Calculated properties

wurtzite zinc(II) sulfide, (10-10) in-plane biaxial strain of +2% by DFT (PBEsol) => volume per atom 19.7 A^3/atom; vs experiment: unstrained ZnS (P63mc): volume 19.81 Å³/atom (diffraction)
tetragonal CdAs2 (cadmium diarsenide) in #98, pressurized to 4.5 GPa by PET-OMAD-S (machine-learned potential) => volume per atom 22.6 A^3/atom
tetragonal La2InCd in #123 by PET-OMat-S (machine-learned potential) => volume per atom 30.9 A^3/atom
tetragonal B2NP in #122, pressurized to 1.5 GPa by LAK => volume per atom 8.7 A^3/atom